First-principles data

Measurements on C5H5BO4 (P21/c) find a volume of 10.04 Å³/atom (100 K, diffraction). Within HSE06+D3(BJ), C5H5BO4 in P21/c is found to have an atomic volume of 9.9 Å³ per atom.
perovskite-type Mn4C in Pm-3m (+3.6% uniaxial strain along [001]) was studied in r2SCAN meta-GGA, where its net magnetic moment μ equals 2.56 μ_B/atom.
Experimentally, C3H3BrO2 (Cmc21) has a = 6.309, b = 10.727, c = 6.391 Å (100 K, diffraction, on the paper's own axes). Within HSE06+D3, C3H3BrO2 in Cmc21 is found to have a length of lattice vector b of 10.73 Å, a lattice constant c of 6.394 Å, a density of 2.273 g/cm3, a mean nearest-neighbour distance of 1.206 Å, a distance from hydrogen to the closest atom in its first coordination shell of 1.008 Å and a longest H bond length in the first coordination shell of 1.101 Å.
Within HSE12s, CaCoGe in P4/nmm is found to have an electronic DOS in a window of about ±0.2 eV centered on the Fermi energy of 0.347 states/eV per atom, a modulus of rigidity (Hill average) of 47.28 GPa, a Young's modulus (Voigt–Reuss–Hill average) of 112.5 GPa, an elastic stiffness coefficient c11 of 177.6 GPa, an elastic stiffness coefficient c12 of 16.47 GPa and an elastic stiffness coefficient c13 of 37.08 GPa.
C18H8B2N4O4 in P-1 (pressurized to 3 GPa) was studied in EV93, where its calculated band gap Eg equals 0.38 eV.
Within GGA-PBEsol, Mg2Zn3SSe4 in R3m is found to have an atomic volume of 23.1 Å³ per atom.
MnFe2Si in Fm-3m was studied in PBEsol+DMFT, where its max. long-lived d moment (PM state) equals 2.705 Bohr magnetons and its highest instantaneous on-site magnetic moment of the d electrons equals 3.042 Bohr magnetons.
Within HSE06 hybrid DFT, Cd2HfZrN4 in Imma (Imma-type order, 62% pairs of dissimilar atoms) (remark: doubtful: it includes the strain energy of another functional's geometry) is found to have a formation enthalpy of -0.67 eV atom⁻¹.
Measurements on unstrained SiO2 (phase not stated) find a band gap of 9.0 eV (indirect). Within r2SCAN meta-GGA, SiO2 in P6322 (under uniaxial strain of -0.8% in the [0001] direction) is found to have a calculated band gap Eg of 6.15 eV.
Within rev-vdW-DF2, La2RhIn4Pb2 in I4/mmm (remark: doubtful: it includes the strain energy of another functional's geometry) is found to have a formation enthalpy of -0.51 eV atom⁻¹.
Within rVV10, WSn2S4Se2 in C2/m is found to have a density of 5.545 g/cm3, a mean nearest-neighbour distance of 2.547 Å, a unit cell dimension a of 13.49 Å, a length of lattice vector b of 3.635 Å, a lattice constant c of 8.759 Å and a cell angle beta (conventional cell) of 99.41 degrees.
Within GGA-PBEsol, BaNi4InO7 in F-43m is found to have a net magnetic moment μ of 0.69 μ_B/atom.
Within PET-OMat-S+D3(BJ) (machine-learned potential), RbAlS2 in Immm is found to have a formation enthalpy of -1.38 eV atom⁻¹.
LiTlO in C2/m was studied in r2SCAN meta-GGA (remark: doubtful: it includes the strain energy of another functional's geometry), where its formation enthalpy equals -1.25 eV atom⁻¹.
Within r2SCAN+SOC, Cu3Se2 in R32 (pressurized to 8 GPa) is found to have an electronic DOS in a window of about ±0.2 eV centered on the Fermi energy of 0.778 states/eV per atom.
Nb2Co in P-3m1 (on the lattice of Nb2Ru) was studied in GGA-PBEsol, where its calculated band gap Eg equals 0.00 eV.